First-principles data

Crystal & Symmetry & System & Functional & Remark & Result & measured \\
\hline
lutetium niobium oxide (LuNb₄O₈) & P-6m2 & helium interstitial (Heᵢ) & r²SCAN & in a cell of 13 atoms & binding energy of an extra helium atom to the host lattice -0.39 eV; change in cell volume induced by one extra helium atom 2.4 Å^3 & - \\
In₄Se₃ (tetraindium triselenide) & R-3m & - & r²SCAN+rVV10 & - & G 18 GPa; Young's modulus (Y) 49 GPa & In4Se3 (Pnnm): Young's modulus 47 GPa (ultrasonic pulse-echo) \\
Mg8Se2S5Cl2 & Immm & - & r²SCAN+rVV10 & - & cell volume per atom 19.0 Å³ per atom & - \\
HfOsReTaV₂ & Cm & - & r²SCAN & - & compression modulus 249 GPa & - \\
scandium niobium carbide (ScNb₃C₃) & I4₁32 & - & r²SCAN & - & G 136 GPa; Young's modulus (Y) 335 GPa & - \\
YPtAs & P-6m2 & - & r²SCAN & - & cell volume per atom 20.3 Å³ per atom & - \\
CeSi₂ (cerium disilicide) & P6/mmm & - & r²SCAN & - & largest atom-resolved magnetic moment 0.72 Bohr magnetons; magnetisation μ0M 0.00 T; Fermi-level spin polarization magnitude 0.00 %; energy by which FM order is favored over the best competing order -22 meV per magnetic atom & - \\
iron tin selenide (Fe₈SnSe₁₈) & P-1 & - & r²SCAN+rVV10 & - & cell volume per atom 17.4 Å³ per atom & - \\